Calculated properties

formula	space group	case	experimental value	functional	remark	result
TlPaF6	P2/m	-	-	r2SCAN	-	net spin moment 0.00 Bohr magnetons per atom
technetium tetrafluoride	I-42m	-	-	r2SCAN	-	calculated density 3.92 g/cm³; ΔE vs. competing phases 20 meV atom⁻¹; E_coh 4.31 eV per atom
Th3Se4	I-43d	-	-	r2SCAN	-	ΔH_f -1.79 eV per atom
rubidium praseodymium selenide RbPrSe2	P63/mmc	-	-	PBE	4f moments left out	net spin moment 0.00 Bohr magnetons per atom
potassium iron fluoride K2FeF4	I4/mmm	-	-	r2SCAN	-	V/N 15.9 Å3/atom
LiMgVF7	C2	-	-	r²SCAN+U	the magnetic order is undecided	largest site-resolved magnetic moment 0.78 μB; saturation magnetic polarisation J_s 0.10 T; magnetic energy difference ΔE = E_other − E_FM (lowest-energy other order) 0.0 meV per magnetic atom
intermetallic CaPt5	P6/mmm	-	-	r²SCAN+rVV10	-	net spin moment 0.00 Bohr magnetons per atom
rubidium lead trichloride	Pnma	-	-	r²SCAN+rVV10	-	calculated density 4.09 g/cm³; ΔE vs. competing phases 27 meV atom⁻¹; E_coh 3.37 eV per atom
intermetallic Sr3LaCd4	Im-3m	-	-	r2SCAN	-	ΔH_f -0.36 eV per atom
orthorhombic dicalcium stannide	-	-	density 3.47 g/cm³ (single crystal, 273 K)	PBE	-	calculated density 3.43 g/cm³; ΔE vs. competing phases -53 meV atom⁻¹; E_coh 2.98 eV per atom; DOS at E_F 0.03 per eV per atom
CuMnSeI	P3m1	-	-	HSE06	-	calculated minimum vertical gap between the valence and conduction bands 3.22 eV
ReO3-type scandium fluoride	-	-	-	r2SCAN	-	calculated minimum vertical gap between the valence and conduction bands 7.50 eV
manganese chromium chloride Mn2CrCl6	Pnnm	-	-	r²SCAN+U	-	magnetic energy difference ΔE = E_other − E_FM (lowest-energy other order) -23 meV per magnetic atom
zirconium iridium carbide Zr3IrC	Cmcm	-	-	r2SCAN	-	V/N 17.4 Å3/atom
cesium palladium vanadium fluoride CsPdVF6	Imma	-	-	r²SCAN+U	-	calculated density 4.47 g/cm³
calcium chromium sulfide CaCr2S4	Fd-3m	-	-	r2SCAN	-	calculated density 3.09 g/cm³; ΔE vs. competing phases 117 meV atom⁻¹; E_coh 4.31 eV per atom
K2NiBrCl4	P4/mmm	-	-	r²SCAN+U+rVV10	-	V/N 28.0 Å3/atom
intermetallic Gd6Ir2Al	Immm	-	-	r2SCAN	-	net spin moment 0.00 Bohr magnetons per atom
nickel selenite	Pnma	-	-	r²SCAN+U	-	calculated density 5.59 g/cm³; ΔE vs. competing phases 17 meV atom⁻¹
scandium cobalt boride ScCo3B2	P6/mmm	-	-	PBE	-	shear modulus μ 131.5 GPa; modulus of elasticity 330 GPa
Cu3Be2F13	R-3	transition: Curie	-	PBE force theorem	-	force-theorem Weiss temperature -239 K
europium ytterbium phosphide EuYb2P2	P-3m1	-	-	r2SCAN	-	V/N 26.7 Å3/atom
LiMg(CN2)(N3)	P2/m	-	-	r²SCAN+rVV10	-	calculated density 2.23 g/cm³; ΔE vs. competing phases 82 meV atom⁻¹; E_coh 4.87 eV per atom
lanthanum platinum oxide La2Pt2O5	P42/m	-	-	HSE06	-	calculated minimum vertical gap between the valence and conduction bands 3.39 eV
intermetallic YScPt2	P21/m	-	-	r2SCAN	-	V/N 20.2 Å3/atom
Na2UTe2O10	C2/m	-	-	r2SCAN	-	V/N 13.9 Å3/atom
thallium silver copper telluride TlAg2CuTe2	C2/m	-	-	HSE06	-	calculated band-gap energy 0.51 eV
lanthanum carbide La3C14	C2/m	-	-	r2SCAN	-	ΔH_f -0.19 eV per atom
intermetallic Li2MoReAl2	P4/nmm	-	-	r2SCAN	-	ΔH_f -0.20 eV per atom
Fe2P-type palladium silicide	-	compare: elements	volume 13.94 Å³/atom (diffraction), formation enthalpy -240 kJ/mol (298 K)	PBEsol	-	volume calculated with the PBEsol functional 13.88 Å3/atom; energy of formation ΔE_f (GGA-PBEsol) -0.764 eV per atom
Rb4Au5	R-3m	-	-	PBEsol	-	ΔH_f -0.20 eV per atom
bismuth monobromide	C2/m	-	-	HSE06	-	calculated band-gap energy 1.14 eV